DFT results

According to r²SCAN, a (11-20)-oriented Ag3Al surface (P-6m2) (5.8 Å thick film) (remark: doubtful) has a density of states within about 0.2 eV of the Fermi level of 0.312 states/eV per atom.
At the r²SCAN level, a (001)-oriented Zr2MoSi6 surface (C222) (13.4 Å thick film) shows a work function of 3.35 eV.
At the BEEF-vdW level, a neutral Pd vacancy (site 5 of 7) in Pd14CuBi (Amm2) (32-atom cell) shows a density of states within about 0.4 eV of the Fermi level of 1.339 states/eV per atom.
According to PET-OMat-S (machine-learned potential), Cd2Hg8Se3S5Te2 (C2) has a volume of 29.8 Å³/atom.
At the r²SCAN level, S_O in ReOCl4 (I4) (site fraction 1/5) shows a net spin moment of the cell of 5 μB and a largest spin moment on one atom of 0.861 μB.
At the HSE level, SrPtGa3 (I4mm) shows a density of states within about 0.4 eV of the Fermi level of 0.363 states/eV per atom.
At the rVV10 level, an ultrathin sheet of TaMoS3Te (P2/m) (1 monolayer) shows a cleavage energy of 0.50 J/m2.
At the r²SCAN level, Al_Cd in Cd2GeAs4 (Pnma) (site fraction 1/8) shows a lattice constant a of 7.274 Å, a lattice constant b of 7.500 Å, a lattice constant c of 12.60 Å, a mean distance from the doped site to its 4 nearest neighbours of 2.548 Å and a change in volume per atom of -1.034 %.
According to TM, Sr_i⁰ in SrRhCoO6 (P312) (27-atom supercell) (remark: doubtful: the average over energy may be far from the value at the Fermi level itself, and can even change the other way) has a density of states within about 0.4 eV of the Fermi level of 0.605 states/eV per atom and a spin polarisation near the Fermi level of -23.20 %.
According to GGA-PBEsol, the (11-20) surface of ScInTe2 (R-3m) (10.4 Å film) has a density of states within about 0.2 eV of the Fermi level of 0.269 states/eV per atom.
At the r²SCAN level, V_F⁰ in LiTl2FeF6 (Fm-3m) (40-atom simulation cell, with respect to the elemental phases) (remark: doubtful: the run may have ended in a false, metastable or unconverged electronic or spin state) shows a defect formation energy of 4.31 eV.
At the r2SCAN+rVV10 level, CoCu8 (I4/mmm) shows a net moment of 0.20 μB/atom.
According to HSE, Li4Be2SnGe (P-4m2) has a volume of 13.4 Å³/atom.
According to HSE12s+SOC, β-GaTe has a theoretical widest gap near the Fermi level of 0.761 eV and a theoretical gap between filled and empty levels of 0.761 eV. Experiment gives GaTe (P63/mmc) a smallest direct gap of 1.45 eV (film, optical transmission).
According to GGA-PBEsol, VWGeSi3 (Amm2) has an energy of formation of -0.38 eV/atom.
According to GGA-PBEsol, the (110) surface of ScZrN2 (P4/mmm) (4.5 Å film) has a surface energy of 1.60 J/m2.
At the GGA-PBEsol level, a (010)-oriented BaPt2InSn surface (P2_1/m) (9.3 Å thick film) shows a theoretical band gap of 0.00 eV.
At the GGA-PBEsol level, Zn_Si in wadsleyite (Mg2SiO4) (site fraction 1/4) shows a net spin moment of the cell of 2 μB and a largest spin moment on one atom of 0.357 μB.
According to HSE, C_P in Nb5B2P (Fmmm) (site fraction 1/4) (remark: doubtful: the average over energy may be far from the value at the Fermi level itself, and can even change the other way) has a density of states within about 0.4 eV of the Fermi level of 0.191 states/eV per atom.
At the GGA-PBEsol level, Co7Ge3 (C2/m) shows a shortest distance between two atoms of 2.305 Å.
According to WC, H_i⁰ in Pd8AgZn2 (C2/m) (33-atom supercell) has a density of states within about 0.4 eV of the Fermi level of 0.753 states/eV per atom.
According to PBEsol+DMFT, Sb substituting for Cr in BaCrS3 (P63/mmc) (1 in 6) has a largest lasting moment of a d shell in the paramagnet of 2.152 μB and a largest instantaneous moment of a d shell of 2.650 μB.
According to r2SCAN+D3(BJ), an ultrathin sheet of RhSbSe4 (C2/m) (N = 2 layers) has a cleavage energy of 0.39 J/m2.
According to r²SCAN, CaMn4Al8 (I4/mmm) (remark: not the ground state; doubtful) has a density of states within about 0.4 eV of the Fermi level of 0.650 states/eV per atom.
According to WC, HfTiN2 (P63/mmc) has a density of states within about 0.4 eV of the Fermi level of 0.140 states/eV per atom.
According to GAM, a (110)-oriented Mn4FeNi5 surface (C2/m) (7.7 Å thick film) has a net moment of 2.24 μB/atom.
According to HSE12, a (001)-oriented VOF surface (P4_12_12) (7.6 Å thick film) has a theoretical band gap of 2.96 eV.
At the PET-MAD-S 1.6 (machine-learned potential) level, Ba2CaF6 (Immm) shows an energy of formation of -4.20 eV/atom.
According to HSE, a (100)-oriented BaAuIn2Si surface (I4mm) (4.6 Å thick film) (remark: doubtful: it includes the strain energy of another functional's geometry) has a surface energy of 0.68 J/m2.
According to SCAN, the (110) surface of InAlAsSb (Pmn21) (11.2 Å film) has an ionization energy of 5.11 eV.
According to r²SCAN, the (11-20) surface of Mg3N2 (R-3c) (5.4 Å film) has a theoretical smallest direct gap of 0.532 eV. Experimentally, bulk Mg3N2 (Ia-3) has a band gap of 2.8 eV.
At the HSE level, a (100)-oriented Y3Cu2 surface (Cmmm) (6.6 Å thick film) shows a theoretical band gap of 0.00 eV.